Simulation summary

We ran Boltzmann equation in PET-MAD, on a structure that the potential relaxed and DFT didn't on CuGaS2 (I-42d) (temperature: 300) and found that its Tr(κ_L)/3 at 300 K (BTE, ML interatomic potential) is 7.61 W/(m K), its κ_L along the highest-κ_L direction (BTE, MLIP, 300 K) is 7.68 W/(m K), its LTC in the most thermally resistive direction at 300 K from the phonon Boltzmann equation with MLIP force constants is 7.58 W/(m K), its ratio of largest to smallest principal lattice thermal conductivity at 300 K from the phonon Boltzmann equation with a machine-learnt potential is 1.01, its Tr(κ_L)/3 of the isotope-pure crystal at 300 K from the phonon Boltzmann equation with an ML interatomic potential is 7.65 W/(m K) and its phonon ⟨Γ/ω⟩ at 300 K (MLIP, BTE) is 3.17 %. Experimentally, CuGaS2 (I-42d) has a thermal conductivity of 9.3 W/(m K) (295 K).

We ran r²SCAN, with independent particles on OsW2N (P6_3/mmc, hexagonal) and found that its optical constant k of the film at 365 nm is 3.06 and its thin-film refractive index (n) at λ = 365 nm is 4.70.

When NaLi2Bi (Fm-3m) is calculated with r²SCAN+rVV10, the mean atomic volume is 21 Å³ per atom.

We ran Boltzmann equation in r²SCAN, with Ge's mass set to 28.1 on Al2CdGeP4 (I-42m, tetragonal) (temperature: 300, mass of: Ge, mass: 28.1) and found that its wave-like tunneling fraction of the lattice thermal conductivity at 300 K from the Boltzmann transport equation in r2SCAN with the mass of one element altered is 0.47 %, its four-phonon contribution to the total scattering rate of heat-carrying phonons at 300 K with one element's mass modified (BTE, r2SCAN) is 7.2 %, its mean free path Λ_50 at which the normalized cumulative κ_lat reaches 0.5 (r²SCAN BTE, one element's mass modified, T = 300 K) is 360.3 nm, its a-axis lattice thermal conductivity κ_lat at 300 K with mass substitution on one element (r2SCAN, phonon BTE) is 21.82 W/(m K), its κ_L along b at 300 K (r2SCAN, phonon BTE, modified mass for one element) is 21.82 W/(m K) and its c-axis lattice thermal conductivity at 300 K from the Boltzmann transport equation in r2SCAN with the atomic mass of one element altered is 20.81 W/(m K).

We ran r2SCAN on Mn2GeAs3 (Imm2, orthorhombic) and found that its magnetic moment per atom is 0.0 μB per atom.

We ran r2SCAN on Na2BaO (P4/nmm) and found that its heat of formation is -1.3 eV/atom.

When Ni4NaO5 (C2/m, monoclinic) is calculated with r2SCAN, the bulk modulus B is 180 GPa.

When PtGe2P2 (P21/c) is calculated with r2SCAN, the ρ is 7.54 g/cc, the energy relative to the most stable decomposition products is 172 meV per atom, the cohesive energy (E_coh) is 4.35 eV/atom and the electronic density of states at the Fermi level N(E_F) is 0.10 per eV per atom.

When SnS (P2_13, cubic) is calculated with r²SCAN+rVV10, the bulk modulus B is 27 GPa. In experiments on SnS (alpha), the bulk modulus is 36.6 GPa.

We ran r²SCAN+rVV10 on CuLiAsP3 (Pc, monoclinic) and found that its ρ is 3.78 g/cc, its energy relative to the most stable decomposition products is 43 meV per atom and its cohesive energy (E_coh) is 3.50 eV/atom.

We ran r²SCAN+rVV10 on the (100) surface of Ag2Ti2VO10P (Pna2_1, orthorhombic) and found that its γ_surf is 0.9 J m⁻².

When Ta3BC2 (P-3m1, trigonal) (spin-orbit: if heavy) is calculated with Ziman's formula (on r²SCAN's electron-phonon coupling, with PBEsol's spin-orbit correction), the temperature coefficient of the phonon-limited resistivity at 300 K (r2SCAN, with any spin-orbit correction) is 0.408 % per K.

We ran r²SCAN+rVV10 on Zn2InPSe2 (Imm2) and found that its magnetic moment per atom is 0.0 μB per atom.

We ran r2SCAN on TiPtO4 (Cmmm, orthorhombic) (temperature: 300) and found that its r2SCAN-BTE phonon thermal conductivity at 300 K, maximised over all directions is 36.88 W/(m K), its average lattice thermal conductivity κ_L at 300 K without isotope scattering (Boltzmann transport equation, r2SCAN) is 20.73 W/(m K), its relative weight of four-phonon processes in the scattering of heat-conducting phonons at 300 K (r2SCAN Boltzmann transport) is 12.6 %, its mean free path above which phonons carry half of the heat at 300 K (Boltzmann transport, r²SCAN) is 37.2 nm, its lattice thermal conductivity along the a axis at 300 K from the Boltzmann transport equation with r2SCAN is 12.62 W/(m K) and its component of the lattice thermal conductivity tensor along b at 300 K (DFT-r2SCAN, BTE) is 12.25 W/(m K).

We ran Boltzmann equation in the hybrid HSE06 on InGa7O12 (P-1) and found that its κ_L,max/κ_L,min at 300 K (HSE06, BTE) is 1.63, its lattice contribution to the thermal conductivity at 300 K, minimized over direction (Boltzmann equation, HSE06 hybrid functional) is 8.03 W/(m K), its mode-averaged relative phonon linewidth ⟨Γ/ω⟩ (HSE06 + BTE, 300 K) is 1.47 % and its Tr(κ_ph)/3 at 300 K at the HSE06 level is 10.41 W/(m K).

We ran r²SCAN+rVV10 on TbSb2 (Cmce) (remark: 4f moments left out) and found that its magnetic moment per atom is 0.0 μB per atom.